Computed values

Compound & Space group & System & Theory & Remark & Result & experiment \\
\hline
NaCuS & Cmcm & - & PBEsol & - & directionally averaged hole effective mass (harmonic mean) 0.174 mₑ & - \\
trigonal La3YLu2O9 & P3m1 & ε_[0001] = +1.5%, uniaxial & r2SCAN & - & theoretical smallest valence-to-conduction band gap at the same k-point 4.294 eV & - \\
hexagonal HfFe6Ge6 & P6/mmm & (10-10) biaxial strain, ε = -1.6% & SCAN & - & density of states within about 0.4 eV of the Fermi energy 0.524 states/eV per atom; spin polarization near E_F -15.69 %; maximum site-projected spin moment 2.241 Bohr magnetons & unstrained HfFe6Ge6 (P6/mmm): ordered moment = 1.9 μB (for Fe, powder neutron diffraction at low temperature) \\
tetragonal BeMg3S4 & I-42m & constrained to the BeCd3S4 lattice & PET-OMAD-S (machine-learned potential) & - & c44 32.23 GPa; Hill-averaged Poisson ratio 0.286; longitudinal sound velocity v_l (polycrystalline) 6.346 km s⁻¹; aggregate shear-wave velocity V_S 3.472 km s⁻¹; θ_D from the mean sound velocity 414.4 K & - \\
trigonal SrSbAsO6 & P312 & - & DD-RSH-CAM & - & strong-absorption onset (α = 10 μm⁻¹) 7.564 eV; reflectance (589 nm) 6.650 %; refractive index n (λ = 589 nm) 1.695; imaginary part of the refractive index at 589 nm 0.000; refractive index n (λ = 193 nm) 1.883; imaginary part of the refractive index at 193 nm 0.000 & - \\
tetragonal SrSnO3 & - & (001) biaxial strain, ε = +3% & r2SCAN+D3(BJ) & - & cell volume per atom 13.7 Å³ per atom & unstrained SrSnO3 (Pnma): volume = 13.13 Å³/atom (diffraction) \\
tetragonal Zn2GeVAs4 & I-42m & - & HSE06 & not the ground state & maximum site-projected spin moment 1.310 Bohr magnetons & - \\
rhombohedral Ti5C4O & R-3m & - & HSE06 & - & theoretical band gap E_g 0.00 eV & - \\